Simulation summary

## NaSrIn3P4 (P-43m)
RPBE+D3 results
cell volume per atom: 28.1 Å^3/atom

## MgCd2SeTe2 (P3m1), biaxial ε∥ = -1%, (0001) plane
SevenNet-l3i5+D3(BJ) (machine-learned potential) results
cell volume per atom: 31.6 Å^3/atom

## sodium vanadium oxide (NaV3O8) (P21/m)
PBE+U results
cell volume per atom: 13.3 Å^3/atom
experiment: volume = 14.65 Å³/atom (diffraction)

## strontium calcium titanium oxide (SrCaTi2O6) (Imm2)
DFT (PBEsol) results
cell volume per atom: 11.5 Å^3/atom

## barium copper telluride (Ba2CuTe3) (P-6), under 6 GPa
DFT (PBEsol) results
cell volume per atom: 35.1 Å^3/atom

## hcp Y
DFT (PBE) results
cell volume per atom: 32.9 Å^3/atom
experiment: volume = 33.01 Å³/atom (diffraction)

## lanthanum aluminum nitride (LaAl2N3) (P-3m1)
DFT (PBEsol) results
cell volume per atom: 11.1 Å^3/atom

## CuTiO2 (R-3m)
WC results
cell volume per atom: 11.0 Å^3/atom

## SnSi3O8 (C2), +1.5% biaxial strain in the (001) plane
MACE-MPA-0 (machine-learned potential) results
cell volume per atom: 17.3 Å^3/atom

## Pt3Cu intermetallic (Pmmm), under 7.5 GPa
DFT (PBE) results
cell volume per atom: 14.4 Å^3/atom

## zinc tin oxide (ZnSnO2) (P4mm)
PBE+D3(BJ) results
cell volume per atom: 16.8 Å^3/atom

## S (P3221)
MACE-MPA-0+D3(BJ) (machine-learned potential) results
cell volume per atom: 25.7 Å^3/atom
experiment: S (Fddd): volume = 25.76 Å³/atom (298 K, diffraction)

## Hf2Zr3O10 (R-3m), at 2.5 GPa
DFT (PBE) results
cell volume per atom: 10.9 Å^3/atom

## GeGa4Te7 (P-3m1)
rev-vdW-DF2 results
cell volume per atom: 26.6 Å^3/atom

## cadmium mercury telluride (Cd3HgTe4) (P-43m), under 4 GPa
DFT (PBEsol) results
cell volume per atom: 31.8 Å^3/atom

## copper zinc oxide (CuZn3O4) (P3m1)
MACE-MPA-0 (machine-learned potential) results
cell volume per atom: 12.3 Å^3/atom

## Al5PAs4 (I-4), biaxial ε∥ = -4.5%, (001) plane
DFT (PBEsol) results
cell volume per atom: 21.3 Å^3/atom

## zirconium titanium silicide (Zr3Ti5Si8) (Pmm2)
DFT (PBE) results
cell volume per atom: 16.1 Å^3/atom

## Si5Ge3 (P-43m)
PBE+D2 results
cell volume per atom: 20.6 Å^3/atom

## CaMg4Nd intermetallic (R3m)
DFT (PBEsol) results
cell volume per atom: 27.2 Å^3/atom

## neodymium iron mercury germanide (Nd2FeHgGe2) (Pnma)
DFT (PBE) results
cell volume per atom: 22.0 Å^3/atom

## hexagonal diamond Sn (P63/mmc)
MACE-MPA-0 (machine-learned potential) results
cell volume per atom: 35.6 Å^3/atom
experiment: Sn (I41/amd): volume = 27.06 Å³/atom (298 K, diffraction)

## silver oxide (AgO) (P42/mmc), biaxial ε∥ = -1.6%, (001) plane
DFT (PBEsol) results
cell volume per atom: 14.0 Å^3/atom
experiment: unstrained AgO (C2/c): volume = 13.31 Å³/atom (diffraction)

## hafnium titanium oxide (HfTiO4) (C2/m), biaxial ε∥ = +2.4%, (001) plane
DFT (PBEsol) results
cell volume per atom: 12.9 Å^3/atom